{"formula": "monoclinic HfTa2Mo2C5", "sg": "C2/m, #12", "xc": "DFT-PBE", "near-Fermi-level density of states (DOS, window half-width ≈ 0.2 eV) [states/eV per atom]": 0.301}
{"formula": "hexagonal IrCu", "sg": "P-6m2, #187", "case": "(0001) biaxial strain, ε = +2.25%", "xc": "PET-OMat-S (machine-learned potential)", "remark": "without LO-TO splitting", "highest phonon wavenumber at q = 0 (without LO–TO splitting) [cm^-1]": 229}
{"formula": "hexagonal AuAg4In3", "sg": "P-6m2, #187", "xc": "optB88-vdW", "remark": "doubtful: it includes the strain energy of another functional's geometry", "formation energy from the elements [eV per atom]": 0.1}
{"formula": "tetragonal NbTiN2", "sg": "P4/mmm, #123", "case": "(100) biaxial strain, ε = -1%", "xc": "DFT-PBEsol", "cell volume per atom [Å3/atom]": 10}
{"formula": "hexagonal LuCo3B2", "sg": "P6/mmm, #191", "xc": "PW91", "calculated band gap [eV]": 0.0, "measured": "band gap = 0 eV (a metal, no gap)"}
{"formula": "monoclinic KAg3Se2", "sg": "C2/m, #12", "case": "(010) biaxial strain, ε = +0.8%", "xc": "DFT-PBEsol", "E_strain [meV/atom]": 0.537, "average in-plane stress (tensile positive) [GPa]": 0.481}
{"formula": "monoclinic Pb3ZnS3Se", "sg": "Pm, #6", "xc": "PET-MAD-S 1.6+D3(BJ) (machine-learned potential)", "formation energy from the elements [eV per atom]": -0.6}
{"formula": "rhombohedral ordered YSc0.5Ga0.5N2", "sg": "R3m, #160", "xc": "DFT-PBEsol", "calculated min. direct gap [eV]": 1.303}
{"formula": "tetragonal ordered Ca0.5Sr0.5ZrO3", "sg": "P4/mmm, #123", "xc": "DFT-PBEsol", "formation energy from the elements [eV per atom]": -3.3}
{"formula": "CsCl-type thallium iodide", "xc": "HSE06@PBE", "calculated band gap [eV]": 2.4, "measured": "TlI (Cmcm): band gap = 2.8 eV"}
{"formula": "cubic Mg2Si (magnesium silicide)", "sg": "Fm-3m, #225", "xc": "DFT-r2SCAN", "melting point [K]": 1415, "Poisson's ratio (Voigt–Reuss–Hill average)": 0.162, "longitudinal acoustic velocity (polycrystalline average) [km s⁻¹]": 7.981, "polycrystalline shear wave velocity [km s⁻¹]": 5.069, "Θ_D (elastic) [K]": 600.5, "measured": "melting point = 1375 K, Poisson's ratio = 0.18, Debye temperature = 450 K"}
{"formula": "rhombohedral ordered GaAs0.2Sb0.8", "sg": "R3m, #160", "case": "(10-10) biaxial strain, ε = -1%", "xc": "DFT-PBEsol", "cell volume per atom [Å3/atom]": 27}
{"formula": "paraelectric lithium tantalate", "xc": "DFT-r2SCAN", "formation energy from the elements [eV per atom]": -3.0, "measured": "LiTaO3 (rhombohedral, R3c): formation enthalpy = -1416 kJ/mol (powder, 298 K, oxide melt solution calorimetry with thermochemical cycle)"}
{"formula": "cubic Sr2TiPbO6", "sg": "Fm-3m, #225", "xc": "DFT-PBEsol", "ρ_calc [g/cm3]": 6.541, "average nearest-neighbor distance [Å]": 2.142, "lattice parameter along the a axis [Å]": 8.115, "average Sr-site bond length (12 nearest neighbors) [Å]": 2.871}
{"formula": "rhombohedral In5Ga2PAs6", "sg": "R3m, #160", "xc": "SevenNet-0 (machine-learned potential)", "formation energy from the elements [eV per atom]": -0.2}
{"formula": "trigonal ordered PbGe2.5Si2.5", "sg": "P3m1, #156", "case": "(0001) biaxial strain, ε = -0.8%", "xc": "MACE-MPA-0 (machine-learned potential)", "E_strain [meV/atom]": 1.165, "average in-plane stress (tensile positive) [GPa]": -0.942}
{"formula": "rock-salt silicon carbide", "xc": "DFT (LDA)", "near-Fermi-level density of states (DOS, window half-width ≈ 0.2 eV) [states/eV per atom]": 0.163, "average Fermi velocity [10⁵ m/s]": 4.953}
{"formula": "Ba2ZrTiO6", "sg": "Pmm2", "case": "+3% biaxial strain in the (001) plane, other dimensions held", "xc": "WC", "E_strain [meV/atom]": 28.43, "average in-plane stress (tensile positive) [GPa]": 10.06}
{"formula": "rhombohedral MgNiTi2O6", "sg": "R3, #146", "case": "(0001) biaxial strain, ε = -1%", "xc": "SevenNet-l3i5+D3(BJ) (machine-learned potential)", "cell volume per atom [Å3/atom]": 10}
{"formula": "trigonal BaScSiH", "sg": "P3m1, #156", "case": "cell parameters taken from BaAlSiH", "xc": "PET-OMat-S (machine-learned potential)", "lowest zone-centre optic mode frequency (negative when imaginary) [cm^-1]": 130.9}
{"formula": "MoTe2 (molybdenum ditelluride)", "case": "two-dimensional crystal, uniaxial ΔL/L_0 = -1.6% along the in-plane direction orthogonal to a shortest lattice vector", "xc": "HSE06@PBE", "calculated min. direct gap [eV]": 1.814}
{"formula": "WGe2SiO8", "sg": "Cmm2", "xc": "DFT (LDA)", "cell volume per atom [Å3/atom]": 10}
{"formula": "Co4GeSi3", "sg": "P21", "xc": "DFT-PBEsol", "formation energy from the elements [eV per atom]": -0.6}
{"formula": "hexagonal Ru2Co3Al5", "sg": "P-6m2, #187", "xc": "DFT-PBE", "cell volume per atom [Å3/atom]": 14}